Computed values

LDA run on B2 AgY finished: D(E) averaged from about 0.2 eV below to about 0.2 eV above EF = 0.656 states/eV per atom, ⟨vF⟩ = 5.448 10⁵ m/s
GGA-PBEsol run on Ni₃Sn₂Te₂ (R3̄m, rhombohedral) finished: stiffness matrix element C33 = 116.5 GPa, stiffness matrix element C44 = 48.01 GPa, ν_VRH = 0.306, longitudinal sound speed in the polycrystalline material = 3.867 km s⁻¹, aggregate shear-wave velocity VS = 2.043 km s⁻¹, Debye temperature derived from elastic moduli = 256.5 K
GGA-PBE run on ordered Na₀.₇₅Li₀.₂₅ (Fm3̄m, cubic) finished: D(E) averaged from about 0.4 eV below to about 0.4 eV above EF = 0.470 states/eV per atom, arithmetic mean of the Voigt and Reuss shear moduli = 3.21 GPa, aggregate Young's modulus Y (VRH) = 8.66 GPa, largest normal-mode wavenumber at the simulation cell's Brillouin-zone center = 185.5 cm⁻¹, ΔE_mix vs. Im3̄m Li and Im3̄m Na = 36.66 meV per atom, ν_VRH = 0.348
GGA-PBEsol run on antifluorite K2Se (Fm-3m) finished: ν_VRH = 0.290, longitudinal sound speed in the polycrystalline material = 3.530 km s⁻¹, aggregate shear-wave velocity VS = 1.921 km s⁻¹, Debye temperature derived from elastic moduli = 192.6 K
PET-OMAD-S (machine-learned potential) run on Ga₂Y (P6/mmm, hexagonal) finished: stiffness matrix element C44 = 52.54 GPa, ν_VRH = 0.203, longitudinal sound speed in the polycrystalline material = 4.813 km s⁻¹, aggregate shear-wave velocity VS = 2.938 km s⁻¹, Debye temperature derived from elastic moduli = 354.9 K
MS2 run on Cu₂GeLi (Fm3̄m, cubic) finished: volume = 12.3 Å^3/atom; vs lab value: volume = 12.78 Å³/atom (diffraction)
PET-OMAD-S (machine-learned potential) run on ordered CdSe₀.₅Te₀.₅ (R3m, rhombohedral) finished: stiffness matrix element C44 = 11.26 GPa, ν_VRH = 0.360, longitudinal sound speed in the polycrystalline material = 3.301 km s⁻¹, aggregate shear-wave velocity VS = 1.545 km s⁻¹, Debye temperature derived from elastic moduli = 164.6 K
GGA-PBEsol run on CMoNbSi (P6̄m2, hexagonal) finished: stiffness matrix element C33 = 314.9 GPa, stiffness matrix element C44 = 194.7 GPa, ν_VRH = 0.296, longitudinal sound speed in the polycrystalline material = 7.242 km s⁻¹, aggregate shear-wave velocity VS = 3.899 km s⁻¹, Debye temperature derived from elastic moduli = 549.8 K
r²SCAN+rVV10 run on orthorhombic SiS2 (Ibam) finished: volume = 24.2 Å^3/atom; vs lab value: volume = 24.65 Å³/atom (diffraction)
GGA-PBEsol run on δ′-niobium mononitride (P6₃/mmc, hexagonal) finished: basal-plane resistivity scaling figure of merit (ρ0λ) = 24.16 10⁻¹⁶ Ω m², out-of-plane (c-axis) ρλ product = 16.08 10⁻¹⁶ Ω m²
GGA-PBEsol run on In₃Pt₂ (P3̄m1, trigonal) finished: D(E) averaged from about 0.2 eV below to about 0.2 eV above EF = 0.225 states/eV per atom, intraband plasma frequency ωp (isotropic average) = 5.263 eV, ωp (basal plane) = 5.733 eV, Drude plasma energy ħω_p along the c axis = 4.167 eV, ρ × λ (directional average) = 18.23 10⁻¹⁶ Ω m², basal-plane resistivity scaling figure of merit (ρ0λ) = 15.62 10⁻¹⁶ Ω m²
GGA-PBEsol run on As₂BIn₂P (I4̄m2, tetragonal) finished: formation energy per atom = 0.11 eV/atom
GGA-PBEsol run on N₂ScY (P4̄m2, tetragonal), at the lattice parameters of YGaN₂ finished: arithmetic mean of the Voigt and Reuss shear moduli = 20.33 GPa, aggregate Young's modulus Y (VRH) = 58.85 GPa, stiffness matrix element C11 = 243.4 GPa, stiffness matrix element C12 = 142.5 GPa, stiffness matrix element C13 = 184.6 GPa
LDA run on zinc-blende GaSb (F-43m), at 3 GPa finished: directional harmonic mean hole mass ⟨1/mh*⟩⁻¹ = 0.066 m_e; vs lab value: GaSb (cubic, F-43m) at ambient pressure: hole mass = 0.4 m_e
GGA-PBE run on B₆Hf₂Y (R3̄m, rhombohedral) finished: D(E) averaged from about 0.4 eV below to about 0.4 eV above EF = 0.171 states/eV per atom
GGA-PBEsol run on B3N2P (I-4m2), -2% biaxial strain in the (100) plane finished: volume = 7.3 Å^3/atom